Simulation summary

DFT-PBEsol gives a neutral Cu interstitial in rock-salt SnSe (Fm-3m) (32-atom cell, from the pure elements) (remark: doubtful) a formation energy of 1.03 eV. DFT-PBEsol predicts that Sb at a substitutional site (SbP) in a sheet of P (12.5% Sb) (remark: doubtful) has an electron affinity of 4.35 eV. PW91 gives Ti on the Hf site (TiHf) in HfOs2 (P63/mmc) (1 in 12) a density of states within about 0.4 eV of the Fermi level of 0.909 states/eV per atom. DFT-PBEsol predicts that C substituting for N (site 1 of 6) in Ga2AlN3 (P3m1) (5.56% C) has a lattice constant a of 3.159 Å, a lattice constant c of 15.47 Å, a mean distance from the doped site to its 4 nearest neighbours of 1.957 Å and a change in volume per atom of 0.741 %. DFT-HSE06 predicts that an ordered Hg0.5Zn0.5S0.5Se0.5(11-20) slab (P3m1) (10.1 Å film) has a calculated band gap of 1.93 eV. DFT-PBEsol gives an Al2NP(11-20) slab (R3m) (3.4 Å film) an ionization potential of 5.92 eV. DFT (LDA) predicts that a tetragonal AgGaS2(110) slab (6.0 Å film) has an ionization potential of 6.26 eV. DFT-PBEsol predicts that the neutral P vacancy (VP) (site 1 of 3) in ordered In0.5Ga0.5P0.5As0.5 (P1) (24-atom cell) has a calculated gap between filled and empty levels of 0.000 eV. rSCAN predicts that an ultrathin sheet of InSbTe3 (remark: doubtful) has an ionization potential of 5.44 eV. PET-OMAD-S (machine-learned potential) gives the neutral Se vacancy (VSe) in ordered PbS0.5Se0.5 (R-3m) (28-atom cell, from the pure elements) a formation energy of 2.24 eV. HSE06@PBE predicts that HfGeSi4N8 (Pm) has a calculated band gap of 4.24 eV. HSE06@PBE predicts that a hexagonal GeO2(0001) slab (11.4 Å film) has an electron affinity of 4.46 eV. DFT-PBE gives an In2NP(11-20) slab (P3m1) (7.6 Å film) an ionization potential of 5.16 eV. DFT (LDA) predicts that an ultrathin sheet of MgBrI (P3m1) (3 layers) has a calculated smallest direct gap of 3.142 eV. PET-MAD-S 1.6 (machine-learned potential) gives an α-Zr(0001) slab (P63/mmc) (10.3 Å film) a surface energy of 1.79 J/m². Experiment gives Zr (α (hcp), P63/mmc) a mean surface energy of 1.9 J/m². HSE06@PBE gives the (110) surface of zinc-blende InP (F-43m) (8.4 Å film) an electron affinity of 3.80 eV. Measurements on it find an electron affinity of 4.4 eV ((110) face, derived from the photoelectric threshold). PET-OMAD-S (machine-learned potential) gives B1 PbSe a volume of 28.4 Å³ per atom. In experiments on it, the volume is 28.67 Å³/atom (298 K, diffraction). DFT-PBE predicts that a neutral Pt-on-Ti antisite in half-Heusler TiPtSn (F-43m) (24-atom cell) has a calculated widest gap near the Fermi level of 0.287 eV and a calculated gap between filled and empty levels of 0.000 eV. SevenNet-l3i5 (machine-learned potential) gives InAlO3 (R32) a bulk modulus of 189 GPa. DFT-PBE gives Lu2Zr2O7 pyrochlore a hole mass (harmonic mean over directions) of 1.290 m_e. r2SCAN+D3(BJ) predicts that an ultrathin sheet of ordered InTe0.5Se0.5 (Cm) (1 layer) has a mean distance to the nearest neighbour of 2.700 Å, a height between the outermost atoms of 5.716 Å, a lattice constant a of 4.171 Å and a lattice constant b of 7.186 Å. PET-OMAD-S+D3(BJ) (machine-learned potential) gives an ultrathin sheet of ZnGa2S4 (R-3m) (1 layer) a cleavage energy of 0.42 J/m². DFT (LDA) predicts that an ordered In0.6Ga0.4P0.6As0.4(11-20) slab (R3m) (8.2 Å film) has an electron affinity of 4.12 eV. PBE+D3(BJ) predicts that Fe on the Mo site (FeMo) in 2H-MoS2 (under +0.75% of biaxial strain in the (0001) plane, 1 in 8) has a net spin moment of the cell of 2 μB and a largest spin moment on one atom of 1.776 μB.